Computed values

Al4PbSb4S (R3m, rhombohedral) / PET-OMat-S (machine-learned potential) / formation energy -0.2 eV per atom
L12 Mn3Ge (Pm-3m) / PBEsol / lowest Γ-point phonon frequency excluding acoustic modes (imaginary reported as negative) 183.8 cm-1
Sr3Ca3As4P2 (P-62m, hexagonal) / PBEsol / formation energy -1.1 eV per atom
InCu2BS4 (I-4, tetragonal) / PET-OMat-S (machine-learned potential) / cell volume per atom 18 A^3/atom
InRhIrTi (I-4m2, tetragonal) / PBEsol (remark: without LO-TO splitting) / highest optical phonon frequency at Γ 241 cm-1
CsCl-type CoSc / PET-OMat-S (machine-learned potential) / cell volume per atom 15 A^3/atom [experiment: volume = 15.55 Å³/atom (diffraction)]
Sc2Se2Te (Immm, orthorhombic), pressure: 4 GPa / LDA / cell volume per atom 23 A^3/atom
Au4Mn (I4/m, tetragonal) / r2SCAN / cell volume per atom 17 A^3/atom
PbTi2Zr2Sb (I4mm, tetragonal) / PBEsol / cell volume per atom 20 A^3/atom
GaPbIO6 (P312), -0.5% biaxial strain in the (0001) plane / PBEsol / strain-induced change in total energy 0.548 meV per atom / mean in-plane stress σ∥ (positive = tensile) -1.271 GPa
Al3NSb2 (I-4m2, tetragonal) / AM05 / density of electronic states g(E) within roughly 0.2 eV on either side of the Fermi level 0.188 states/eV per atom
Ag5Ni (Cmmm, orthorhombic), (001) biaxial strain, ε = +1.5% / r²SCAN+SOC / density of electronic states g(E) within roughly 0.2 eV on either side of the Fermi level 0.354 states/eV per atom
ZnRuNbHf (I4/mmm, tetragonal) / OFR2 / formation energy -0.2 eV per atom
AgRhW2 (I4/mmm, tetragonal) / PBEsol / cell volume per atom 15 A^3/atom
Mo4WTa (Cmmm, orthorhombic) / r2SCAN / lowest Γ-point phonon frequency excluding acoustic modes (imaginary reported as negative) 145.0 cm-1
InCrHf2 (P4/mmm, tetragonal) / r2SCAN / lowest Γ-point phonon frequency excluding acoustic modes (imaginary reported as negative) 83.22 cm-1